DFT results

VInCaF6 (P312), -1.5% axial strain in the [0001] direction by PBEsol → lowest optical phonon at the zone centre (negative if imaginary) 44.92 cm⁻¹
Ni4MgCa (F-43m) by HSEsol → lowest optical phonon at the zone centre (negative if imaginary) 151.0 cm⁻¹
ordered Hg0.5Mg0.5Se (Pmc2_1), biaxial ε_∥ = +3.6%, (001) plane by PBEsol → lowest optical phonon at the zone centre (negative if imaginary) 22.03 cm⁻¹
Hg3ZnSe2Te2 (Pmm2) by Stillinger-Weber (force field) → lowest optical phonon at the zone centre (negative if imaginary) 43.01 cm⁻¹
PtTa7 (I4/mmm), -0.5% axial strain in the [100] direction by HSE06 → lowest optical phonon at the zone centre (negative if imaginary) 98.23 cm⁻¹
ordered In0.25Al0.75As0.25Sb0.75 (Cm) by PET-OMat-S (machine-learned potential) → lowest optical phonon at the zone centre (negative if imaginary) 37.19 cm⁻¹
ordered Mg0.5Cd0.5O (R3m) by r²SCAN+D3(BJ) → lowest optical phonon at the zone centre (negative if imaginary) 85.25 cm⁻¹
InGa4As2Sb3 (R3m), -0.75% uniaxial strain along [0001] by PET-OMat-S (machine-learned potential) → lowest optical phonon at the zone centre (negative if imaginary) 31.12 cm⁻¹
BaPb2F6 (Immm), at 7.5 GPa by r²SCAN → lowest optical phonon at the zone centre (negative if imaginary) 63.05 cm⁻¹, mean electronic relative permittivity 2.944, long-wavelength refractive index (mean over directions) 1.716
AlGaZn2Li (I-4m2) by vdW-DF-C09 → lowest optical phonon at the zone centre (negative if imaginary) 89.25 cm⁻¹
SnPt3Sr2 (R-3m) by PBEsol → lowest optical phonon at the zone centre (negative if imaginary) 75.21 cm⁻¹, resistivity from phonons at 300 K (in the basal plane) 28.75 μΩ cm, resistivity from phonons at 300 K (along c) 10.88 μΩ cm, electron-phonon coupling constant λ 0.405, electrons' mean free path at 300 K 7.192 nm
Li3Au (Pm-3m) by HSE06 → lowest optical phonon at the zone centre (negative if imaginary) 183.4 cm⁻¹
rock salt calcia, strained +1.8% in shear between [110] and [001] by r²SCAN → lowest optical phonon at the zone centre (negative if imaginary) 282.6 cm⁻¹, mean electronic relative permittivity 3.523, long-wavelength refractive index (mean over directions) 1.877; vs experimental value: unstrained CaO (Fm-3m): electronic permittivity = 3.27; unstrained CaO (cubic, Fm-3m): refractive index = 1.837 (293 K)
PtCuF6 (R-3) by SevenNet-0 (machine-learned potential) → lowest optical phonon at the zone centre (negative if imaginary) 95.99 cm⁻¹
ScAsS2 (P1) by PBEsol → lowest optical phonon at the zone centre (negative if imaginary) 64.54 cm⁻¹
SnI2 (P3m1), on the lattice of PbI2 by r²SCAN+rVV10 → lowest optical phonon at the zone centre (negative if imaginary) 12.56 cm⁻¹
Zr3SeS5 (R3), +1% equibiaxial strain in (0001), other strain components zero by HSE06+D3 → lowest optical phonon at the zone centre (negative if imaginary) 65.06 cm⁻¹
Bi2S2Te (C2/m) by rVV10 (remark: doubtful: it relaxed to a cell whose proportions differ from the given one's by over 8%) → lowest optical phonon at the zone centre (negative if imaginary) 42.59 cm⁻¹
PbSbNO2 (Ima2) by r²SCAN → lowest optical phonon at the zone centre (negative if imaginary) -76.48 cm⁻¹
CdNbIr2 (P4/mmm) by BEEF-vdW → lowest optical phonon at the zone centre (negative if imaginary) 70.35 cm⁻¹
GaIn5As3P3 (P3m1) by r²SCAN → lowest optical phonon at the zone centre (negative if imaginary) 32.31 cm⁻¹, mean lattice thermal conductivity at 300 K 19.54 W/(m K), lattice thermal conductivity across the c axis at 300 K 22.10 W/(m K), mean lattice thermal conductivity at 300 K with a single isotope of each element 19.64 W/(m K)
calcium tin oxide (R3c) by PBEsol0 → lowest optical phonon at the zone centre (negative if imaginary) 174.1 cm⁻¹
RbLiHgF6 (P312) by HSEsol → lowest optical phonon at the zone centre (negative if imaginary) -788.0 cm⁻¹
ZrAu4S4 (I-42m) by PBEsol → lowest optical phonon at the zone centre (negative if imaginary) 12.33 cm⁻¹
magnesium selenide (P2_1/m), 1.5 GPa by PET-MAD-S 1.6 (machine-learned potential) → lowest optical phonon at the zone centre (negative if imaginary) 51.24 cm⁻¹
PbSn2Au3 (R32) by r²SCAN → lowest optical phonon at the zone centre (negative if imaginary) 32.55 cm⁻¹
TiCu3LiTe4 (P-43m), biaxial ε_∥ = +4.5%, (111) plane by rev-vdW-DF2 → lowest optical phonon at the zone centre (negative if imaginary) 52.22 cm⁻¹
Au2ScLuO6 (P2/m), biaxial ε_∥ = +1.5%, (100) plane by r²SCAN → lowest optical phonon at the zone centre (negative if imaginary) 65.92 cm⁻¹
Al3AuSr (I4mm) by PET-OMAD-S (machine-learned potential) → lowest optical phonon at the zone centre (negative if imaginary) 92.64 cm⁻¹
WVSe3Te (P3m1) by rVV10 → lowest optical phonon at the zone centre (negative if imaginary) 20.50 cm⁻¹
La2Co4Sb3As (Amm2) by r²SCAN → lowest optical phonon at the zone centre (negative if imaginary) 69.25 cm⁻¹
Zr2NbC (Cmcm), biaxial ε_∥ = +2%, (010) plane by PBEsol → lowest optical phonon at the zone centre (negative if imaginary) 44.89 cm⁻¹